Computed values

Q: What does SevenNet-l3i5 (machine-learned potential) give for ε-dititanium nitride (P4$_2$/mnm)?
A: The enthalpy of formation is -1.4 eV atom⁻¹.
In the lab, it shows a formation enthalpy of -397.4 kJ/mol (handbook value quoted as experimental).